DFT results

[r2SCAN+U] Cu3 O4 (C2/m, #12): atomic volume = 10.4 Å³ per atom
[r²SCAN] Cu3 La3 Sb4 (I-43d, #220): atomic volume = 24.2 Å³ per atom
[r2SCAN+U+rVV10] Cu9 O10 (P-1, #2): atomic volume = 10.4 Å³ per atom
[HSE06] Ag3 As3 In2 O12 (R-3c, #167): atomic volume = 15.3 Å³ per atom
[r2SCAN+rVV10] Ge1 Li5 S2 (P-3m1, #164): atomic volume = 15.9 Å³ per atom
[r²SCAN] C2 N8 Sc5 Th2 Zr3 (Cm, #8): atomic volume = 13.2 Å³ per atom
[r2SCAN+U] O32 Pt1 Ti15 (I-4m2, #119): atomic volume = 11.5 Å³ per atom
[r²SCAN] Ac3 Ge13 Ru4 (Pm-3n, #223): atomic volume = 20.1 Å³ per atom
[HSE06] NaTi7V7O24(SO4) (P1): atomic volume = 12.2 Å³ per atom
[r²SCAN] NaPaO3 (R3c): atomic volume = 14.7 Å³ per atom
[r2SCAN+rVV10] Al1 As2 Cs1 Li4 S1 (Ibam, #72): atomic volume = 20.5 Å³ per atom
[r2SCAN+rVV10] Sb4Te3 (R-3m): atomic volume = 32.2 Å³ per atom
[r²SCAN] ZrZn3 (Fm-3m): atomic volume = 15.9 Å³ per atom
[r²SCAN] Ca3SiO5 (tricalcium silicate) (Cm, #8): atomic volume = 13.2 Å³ per atom [measured: volume = 13.36 Å³/atom (diffraction)]
[r²SCAN] EuAl35ON35 (P3m1): atomic volume = 10.6 Å³ per atom
[r²SCAN] Nb19 O49 Rb4 (Immm, #71): atomic volume = 15.3 Å³ per atom
[r²SCAN] C5 Hf2 Nb4 Ti1 (P-1, #2): atomic volume = 13.2 Å³ per atom
[HSE06] Ge2S3 (P-31m): atomic volume = 28.9 Å³ per atom
[r²SCAN] N2 Pb2 Sc3 (P-3m1, #164): atomic volume = 17.6 Å³ per atom
[r2SCAN+rVV10] SnS (tin monosulfide) (P1, #1), no spin: atomic volume = 25.0 Å³ per atom [measured: SnS (Pnma): volume = 24.31 Å³/atom (diffraction)]
[r²SCAN] Re1 W1 (C2/m, #12): atomic volume = 15.4 Å³ per atom
[r²SCAN] Ga1 Hf3 Si2 (Cmcm, #63): atomic volume = 17.4 Å³ per atom
[r²SCAN] B1 Ga1 Sc1 (P-3m1, #164): atomic volume = 14.7 Å³ per atom
[HSE06+D3] Ba1 F4 Mo2 O5 (P21, #4): atomic volume = 14.7 Å³ per atom